Computed values

| crystal | symmetry | case | method | remark | result | experiment |
|---|---|---|---|---|---|---|
| α-Si3N4 | P31c | - | DFT (PBE) | - | cell volume per atom 10.8 Å³ per atom | volume 10.49 Å³/atom (diffraction) |
| Si2N2O | Cmc2_1 | biaxial ε_∥ = -4.5%, (010) plane | DFT (PBEsol) | - | longest O bond length in the first coordination shell 1.620 Å; ε_⊥ (normal to the (010) plane) 1.778 % | - |
| WSiC2 | Cm | - | DFT (PBE) | doubtful: it includes the strain energy of another functional's geometry | enthalpy of formation 0.30 eV/atom | - |
| NiHg4 | Im-3m | at 1.5 gigapascals | r2SCAN meta-GGA | - | cell volume per atom 22.2 Å³ per atom | - |
| ZnSnPAs | I2_12_12_1 | - | DFT (PBE) | doubtful: it includes the strain energy of another functional's geometry | enthalpy of formation -0.19 eV/atom | - |
| alpha-VSO5 | - | magnetic moments reversed on every other (100) plane | DFT (PBEsol) | - | density ρ 3.429 g/cc; nearest-neighbor distance averaged over all atoms 1.516 Å | VSO5 (α, P4/n): density 3.36 g/cm³ (powder, X-ray density) |
| ordered NbAs0.25P0.75 | C2 | uniaxial [010] strain of +2.4%, laterally clamped | PET-OMat-S (machine-learned potential) | - | energy relative to the unstrained structure 6.945 meV/atom; stress along the uniaxial loading direction (positive for tension) 5.536 GPa | - |
| hcp Ag | - | - | DFT (PBE) | - | cell volume per atom 17.9 Å³ per atom | volume 17.81 Å³/atom (diffraction) |
| CuFe | P-6m2 | biaxial ε_∥ = -3%, (10-10) plane | EAM (force field) | - | cell volume per atom 11.6 Å³ per atom | - |
| ordered AlP0.75As0.25 | Amm2 | biaxial ε_∥ = +2%, (001) plane | GFN1-xTB (tight binding) | - | energy relative to the unstrained structure 4.922 meV/atom; mean in-plane normal stress in the tension-positive convention 1.772 GPa | - |
| TiMo2NbS8 | P3m1 | - | PBE+D3(BJ) | - | D(E) averaged from about 0.4 eV below to about 0.4 eV above E_F 0.301 states/eV per atom | - |
| In4AlGaSe3S3 | Cm | biaxial ε_∥ = +2%, (001) plane | HSE06@PBE | - | computed E_g (direct) 1.759 eV | - |